Simulation summary

AlN (space group Fm-3m) was studied in DFT-LDA, where its energy relative to the wurtzite structure equals 80.74 meV/atom. Ba2Y2Li3Ag (space group I4mm) was studied in SevenNet-l3i5 (machine-learned potential) (remark: doubtful: it relaxed to a cell whose proportions differ from the given one's by over 8%), where its formation energy equals 0.1 eV/atom. molybdenum diarsenide (MoAs2) (space group Pa-3) was studied in HSE06 hybrid DFT, where its calculated band gap equals 0.0 eV. In experiments on MoAs2 (C2/m), the band gap is 0 eV (a metal, no gap). gallium niobate (GaNbO4) (space group C2/m) ((010) plane strained biaxially by +3%) was studied in r2SCAN meta-GGA, where its lowest optical phonon at the zone centre (negative if imaginary) equals 121.5 cm⁻¹. Within r2SCAN meta-GGA, BGa3P3Sb (space group Amm2) (remark: without LO-TO splitting) is found to have a highest zone-center phonon frequency of 507 cm-1. Within vdW-DF3-opt2, AuRbS (space group Cmcm) is found to have a volume of 29 Å³/atom. When it is measured, the volume is 29.63 Å³/atom (diffraction). Within DFT (PBEsol), Al3Ga2InP6 (space group P-4m2) (at 1.5 GPa) is found to have a lowest optical phonon at the zone centre (negative if imaginary) of 59.24 cm⁻¹, a mean lattice thermal conductivity at 300 K of 28.55 W/(m K), a lattice thermal conductivity across the c axis at 300 K of 33.52 W/(m K), a lattice thermal conductivity along the c axis at 300 K of 18.61 W/(m K) and a mean lattice thermal conductivity at 300 K with a single isotope of each element of 28.88 W/(m K). ScTa3Zr2 (space group P-62m) was studied in DFT (PBEsol), where its formation energy equals 0.2 eV/atom.